- tetragonal CaRhSi in P4/nmm, No. 129, (100)-oriented surface, film thickness 10.2 Å: HSE06 hybrid DFT (remark: doubtful: it includes the strain energy of another functional's geometry) surface energy 1.2 J/m²
- Nb2Mn3Al in P63/mmc, (10-10) surface, 8.3 Å film: r2SCAN meta-GGA (remark: doubtful) density of states within about 0.2 eV of the Fermi level 0.927 states/eV per atom, spin polarisation near the Fermi level 7.57 %, largest spin moment on one atom 3.675 μB
- monoclinic Y2CoSi2 in C2/m, No. 12, (010)-oriented surface, film thickness 6.1 Å: HSE06 hybrid DFT magnetic moment 0.3 μB per atom
- Cd2SSe in P3m1, (11-20) surface, 6.3 Å film: HSE06@PBE electron affinity 3.9 eV
- monoclinic BaSe2 in C2/c, No. 15: PET-OMAD-S+D3(BJ) (machine-learned potential) volume 30 Å³ per atom; vs experimental value: volume 33.10 Å³/atom (diffraction)
- Ba2ThAg2Se5 in C2/m: r2SCAN+SOC electron effective mass 0.54 electron masses
- TiAuAl in I4mm: DFT (PBEsol) density of states within about 0.2 eV of the Fermi level 0.549 states/eV per atom, mean Fermi velocity 3.965 10⁵ m/s
- Ba2AuP, (110)-oriented slab, thickness t ≈ 8 Å (ordered-cell indices): DFT (PBEsol) electron affinity 2.7 eV
- monoclinic BaSnNb2O8 in C2/m, No. 12: DFT (PBEsol) bulk modulus 41 GPa
- triclinic Hf2Zr2S3Se5 in P1, No. 1: HSE06+D3(BJ) theoretical widest gap near the Fermi level 0.793 eV, theoretical gap between filled and empty levels 0.793 eV
- orthorhombic Cd3ZnO4 in Cmmm, No. 65: r2SCAN meta-GGA theoretical gap between filled and empty levels 0.100 eV
- Ni4GeSi in Pmn21, (100) surface, 7.5 Å film: DFT-LDA work function 5.0 eV
- monoclinic PdSe6Cl2 in P21/c, No. 14, neutral Se vacancy defect (site 3 of 3), 36-atom host supercell: r2SCAN+rVV10 mean outward shift of the defect site's first shell of neighbours -0.528 Å, largest shift of a host atom 1.103 Å
- Sc3MnAl3Si2 in P31m: HSE06 hybrid DFT (remark: not the ground state) density of states within about 0.4 eV of the Fermi level 0.407 states/eV per atom, spin polarisation near the Fermi level -16.12 %, largest spin moment on one atom 3.550 μB
- triclinic Ta3WS6Te2 in P1, No. 1, neutral S vacancy defect (site 4 of 6), 24-atom supercell, elemental reference states: PET-OMat-S (machine-learned potential) (remark: doubtful: it includes the strain energy of another functional's geometry) formation energy 3.1 eV
- orthorhombic SrMg5In6 in Cmmm, No. 65: DFT (PBEsol) bulk modulus 40 GPa